[PW91] B2 AuZn in Pm-3m: density of states within about 0.4 eV of the Fermi energy = 0.235 states/eV per atom
[PBE+D3(BJ)] MgCdZn2Ge2O8 in Imm2 (remark: doubtful: it includes the strain energy of another functional's geometry): mixing enthalpy with respect to Imma CdZnGeO4 and Imma MgZnGeO4 = 12.98 meV atom⁻¹
[PBEsol] AgTaO3 (silver tantalate) in R-3c (remark: doubtful: it includes the strain energy of another functional's geometry): formation energy = -2.02 eV atom⁻¹
[PBEsol] Al7Mo in Pm-3, neutral carbon interstitial defect (C(i)), supercell size: 32 atoms: maximum change in position of a host atom = 0.264 Å
[PBE] GeNiSi in F-43m, (110) surface, 4.0 Å film: density of states within about 0.2 eV of the Fermi energy = 0.437 states/eV per atom
[PBEsol] Hf3ZrNb4N8 in P-6m2: formation energy = -1.63 eV atom⁻¹
[optB86b-vdW] TiH2 (titanium dihydride), slab model of the (111) surface, thickness ~8 Å, F replacing the outermost H atoms: density of states within about 0.2 eV of the Fermi energy = 0.630 states/eV per atom
[r2SCAN] TiP-type ZrAs in P63/mmc: density of states within about 0.2 eV of the Fermi energy = 0.301 states/eV per atom
[r2SCAN] (110)-oriented SrCu2Sb2 surface in P4/nmm, thickness t = 6.8 Å: work function Φ = 4.14 eV
[WC] LiAgSnSbAs in Pmm2: density of states within about 0.4 eV of the Fermi energy = 0.218 states/eV per atom
[r2SCAN+rVV10] Hf2Sn2S3Te5 in Pm (remark: doubtful: it includes the strain energy of another functional's geometry): formation energy = -0.75 eV atom⁻¹
[SevenNet-l3i5 (machine-learned potential)] (0001)-oriented GaAlO3 surface in R-3, thickness t = 4.4 Å: E_surf = 0.99 J/m2
[BLYP] Mg14SiGeN12 in I222: conduction-band effective mass = 0.22 m_e
[PBE] LaBiScAlO6 in R3 (remark: doubtful): orientationally averaged effective hole mass (harmonic average) = 4.746 m_e
[PBE] B2 CoAl in Pm-3m, (110) surface, 8.0 Å film: density of states within about 0.2 eV of the Fermi energy = 0.705 states/eV per atom
[PBEsol] TiNiGe in Pnma, (001) surface, 14.1 Å film: E_surf = 2.64 J/m2
[PBE] W2Ta in P-3m1: density of states within about 0.2 eV of the Fermi energy = 0.448 states/eV per atom, Fermi velocity averaged over the Fermi surface = 7.172 10⁵ m/s
[PBE+D4] HgS (mercuric sulfide) in P6_3mc, neutral missing mercury atom (VHg) (site 3 of 3), supercell size: 36 atoms (remark: doubtful): M_tot per cell = 0.002 μB
[LDA] ZrTiN2I2 in Pmm2, sheet, 2 layers (remark: doubtful): E_vac − E_VBM = 5.55 eV
[rVV10] rock-salt hafnium mononitride in Fm-3m, neutral missing nitrogen atom (VN), 32-atom simulation cell, Hf-rich chemical potentials (remark: doubtful: it includes the strain energy of another functional's geometry): formation energy E_f = -0.36 eV
[optB86b-vdW] PdSe2 in Pa-3, (010) surface, 6.3 Å film: work function Φ = 5.28 eV [observed: PdSe2 (puckered pentagonal layered, Pbca): work function = 4.88 eV (film, 20 layers, Kelvin probe force microscopy)]
[HSE06@PBE] wurtzite zinc sulphide in P6_3mc: theoretical band gap = 3.48 eV [observed: band gap = 3.91 eV (2H, 2 K, gap at Gamma)]
[HSE06@PBE] Li2ClF in P4/mmm, (110) surface, 4.8 Å film (remark: doubtful: the cells may differ in a second way, such as a distortion that only some of them made, so their differences needn't come from the stated change): electron affinity = 1.15 eV
[PBE+D3(BJ)] InGaSSe in R3m, neutral H interstitial, 28-atom cell, from the pure elements: formation energy E_f = 1.32 eV